DFT results

## Si5C3 (Cm)
PET-MAD-S 1.6 (machine-learned potential) results
formation energy: 0.36 eV/atom

## ordered W0.5Mo0.5Se2 (Pmma)
r2SCAN0 results
calculated widest gap near the Fermi level: 2.071 eV
calculated gap between filled and empty levels: 2.071 eV
measured: W0.5Mo0.5Se2 (monolayer, P63/mmc): optical gap 1.63 eV (monolayer, 12 K, photoluminescence)